Simulation summary

The (001) surface plane of PbSr2 (Pnma, No. 62) (20.2 Å thick layer) was studied in r²SCAN, where its CBM depth below vacuum equals 2.46 eV. Within DD-r2SCANH, Rh substituting for V in B-V2O5 (C2/c) (25% Rh) is found to have a theoretical largest E_g near the Fermi energy of 1.312 eV and a theoretical energy gap between occupied and unoccupied states of 0.331 eV. In experiments on undoped V2O5 (orthorhombic layered (Pmmn)), the optical gap is 2.3 eV (single crystal, 300 K, transmission EELS). A neutral copper vacancy defect (3-fold site) in CuScY (P31m, No. 157) (relative to the pure elements, supercell of 27 atoms) was studied in r2SCAN+D3(BJ), where its ΔE_f equals 1.08 eV. ordered ScSe0.5S0.5 (P6_3/mmc, No. 194) was studied in rev-vdW-DF2, where its DOS within ~0.4 eV of E_F equals 0.410 states/eV per atom. A (100) film of SrPdAuAs2 (about 9 Å thick (on the ordered crystal's own axes), with Cu for the outermost Au) was studied in r²SCAN, where its theoretical E_gap equals 0.00 eV. A neutral indium vacancy defect in InNbTa (I4mm, No. 107) (27 atoms per supercell) was studied in HSEsol, where its DOS within ~0.4 eV of E_F equals 0.589 states/eV per atom. Within optB88-vdW, RuAg6IrPd (Imm2) (remark: doubtful: it includes the strain energy of another functional's geometry) is found to have a mixing enthalpy with respect to Immm RuAg6Pd2 and Immm RuAg6Ir2 of -5.758 meV per atom. The (100) surface of RbSnCl3 (P21/m) (5.5 Å film) was studied in HSEsol, where its theoretical E_gap equals 4.46 eV. A chlorine dopant on a tellurium site (site 3 of 6) in a sheet of SnSb3Te6 (1-in-12 replacement) was studied in HSE, where its DOS within ~0.4 eV of E_F equals 0.274 states/eV per atom. Within BEEF-vdW, the (010) surface plane of PtNa2Te2 (Cmc2_1, No. 36) (11.4 Å thick layer) is found to have a valence band maximum below the vacuum level of 4.61 eV. Within r2SCAN+rVV10, TaNbNi2 (Imma) is found to have a theoretical E_gap of 0.00 eV. An antimony dopant on a tungsten site in D019 Ir3W (25% Sb substitution) was studied in MS-B86bl, where its DOS within ~0.4 eV of E_F equals 0.516 states/eV per atom.